Crystal & Symmetry & System & Method & Remark & Result & experiment \\
\hline
Rh₂ZnB & #63 & - & DFT (PBEsol) & without LO-TO splitting & highest phonon wavenumber at q = 0 (without LO–TO splitting) 627 cm-1 & - \\
RuIr$_2$Si$_2$(10-11) & P-3m1 & 11.4 Å film & WC & - & theoretical energy band gap 0.00 eV & - \\
BeHgS$_2$(100) & Pmn2$_1$ & 3.7 Å film & r2SCAN meta-GGA & - & IP 6.57 eV & - \\
NbW$_4$ & I4/m & - & HISS & - & theoretical energy band gap 0.00 eV & - \\
Nb$_4$Co$_3$Rh & Fmm2 & - & r2SCAN+rVV10 & - & density of electronic states g(E) within roughly 0.4 eV on either side of the Fermi level 0.989 states/eV per atom & - \\
Fe$_{12}$PtPd$_3$ & Im-3m & gold incorporated on the palladium sublattice (Au$_{Pd}$), 1 in 6 & r2SCAN meta-GGA & doubtful: it includes the strain energy of another functional's geometry & substitution energy 0.33 eV & - \\
AgCu$_8$(10-11) & R-3 & 7.6 Å film & r2SCAN meta-GGA & - & specific surface energy 1.82 J/m2 & - \\
Ag$_2$CdGeSe$_3$Te(010) & Cm & 8.4 Å film & HSE06 hybrid DFT & - & ⟨d$_{NN}$⟩ 2.485 Å; film thickness t from the outermost nuclear positions 8.310 Å; shortest interatomic distance 2.296 Å & - \\
ZrOTe & P4/nmm & sheet, 1 layer & DFT (PBEsol) & - & E$_{vac}$ − E$_{CBM}$ 4.40 eV & - \\
LaRuSn$_3$(100) & I4mm & 9.5 Å film & DFT-LDA & - & E$_{vac}$ − E$_F$ 4.37 eV & - \\
InTeS(010) & P2$_1$/c & 10.4 Å film & r2SCAN meta-GGA & - & specific surface energy 0.23 J/m2 & - \\
scandium sesquitelluride (Sc$_2$Te$_3$) & P2$_1$/m & - & r2SCAN meta-GGA & - & reciprocal of the direction-averaged inverse hole effective mass 0.244 m₀ & - \\
In$_2$GaTe$_3$ & P-3m1 & neutral tellurium on the gallium site (Te$_{Ga}$), 24-atom cell, from the pure elements & optB86b-vdW & doubtful: it includes the strain energy of another functional's geometry & formation energy E$_f$ 0.76 eV & - \\
BaSnNb$_2$O$_8$(100) & C2/m & 4.5 Å film & MACE-MPA-0 (machine-learned potential) & - & specific surface energy 1.38 J/m2 & - \\
Zr$_2$TiN(010) & Immm & 6.1 Å film & DFT (PBEsol) & - & specific surface energy 1.96 J/m2 & - \\
AuInTe$_2$ & P2$_1$ & antimony incorporated on the tellurium sublattice (Sb$_{Te}$) (4-fold site), 1 in 16 & HSE06 hybrid DFT & doubtful: it includes the strain energy of another functional's geometry & substitution energy 0.89 eV & - \\
SrLaPt2P2 & P-3m1 & neutral Sr-on-La antisite, 24-atom cell, from the pure elements & DFT (PBEsol) & - & formation energy E$_f$ 1.09 eV & - \\
HfZrTaSe$_6$ & R3 & 2D sheet, 2 layers & DFT-LDA & - & E$_{vac}$ − E$_F$ 5.27 eV & - \\
PtGaSi & P4/nmm & neutral platinum on the silicon site (Pt$_{Si}$), 24-atom cell, from the pure elements & optB88-vdW & doubtful: it includes the strain energy of another functional's geometry & formation energy E$_f$ 1.01 eV & - \\
SnSe$_5$ & C2/m & 2D sheet, 2 layers & DFT-LDA & - & E$_{vac}$ − E$_{CBM}$ 5.50 eV & - \\
Cr$_6$PdRh & Pm-3 & - & MS1 & - & density of electronic states g(E) within roughly 0.4 eV on either side of the Fermi level 1.247 states/eV per atom; ΔE$_{mix}$ vs. Pm-3n Cr$_3$Rh and Pm-3n Cr$_3$Pd -2.747 meV/atom & - \\
MgNi$_5$ & Cmmm & - & HSE06 hybrid DFT & - & magnetic moment per atom 0.55 μ_B/atom & - \\
La$_2$PbI$_2$ & P-3m1 & - & r2SCAN+rVV10 & - & volume 40.6 Å3/atom & - \\
aluminium thiophosphate (AlPS$_4$) & C2/m & neutral sulfur-site vacancy (V$_{S}$) (3-fold site), 48-atom cell, from the pure elements & r2SCAN+rVV10 & - & formation energy E$_f$ 1.53 eV & - \\
ramsdellite titanium(IV) oxide & - & germanium incorporated on the oxygen sublattice (Ge$_{O}$) (site 2 of 2), 1 in 16 & HSE06 hybrid DFT & - & theoretical widest DOS gap near the Fermi level E$_F$ 2.337 eV; theoretical E$_{LUMO}$ − E$_{HOMO}$ 0.232 eV; net spin magnetic moment per cell 2 μ_B; maximum site-projected spin moment 0.720 μ_B & undoped TiO2 (anatase, I41/amd): band gap 3.21 eV (powder, UV-vis diffuse reflectance) \\
MgZn$_2$HgSe$_2$Te$_2$ & Pm & - & r2SCAN meta-GGA & - & volume 28.2 Å3/atom & - \\
ZrTaSi(100) & P4/nmm & 7.6 Å film & r2SCAN meta-GGA & - & specific surface energy 2.57 J/m2 & - \\
TiTaSn4 & I4/mcm & - & r2SCAN meta-GGA & - & density of electronic states g(E) within roughly 0.4 eV on either side of the Fermi level 0.566 states/eV per atom & - \\
Cd$_3$Hg$_2$S$_2$Te$_3$(11-20) & R3m & 4.4 Å film & HSE06 hybrid DFT & - & theoretical E$_g$^dir 2.430 eV & - \\
ZrRuAu$_2$ & P4/mmm & neutral zirconium-site vacancy (V$_{Zr}$), 32-atom cell, from the pure elements & DFT (PBEsol) & - & formation energy E$_f$ 4.24 eV & - \\
Rb3AuI2 & I4/mmm & (100) surface, 7.6 Å film & HSE06 hybrid DFT & - & E$_{vac}$ − E$_{CBM}$ 1.82 eV & - \\
LaSAt & R-3m & chlorine incorporated on the sulfur sublattice (Cl$_{S}$), 1 in 8 & rVV10 & - & net spin magnetic moment per cell 1 μ_B; maximum site-projected spin moment 0.071 μ_B & - \\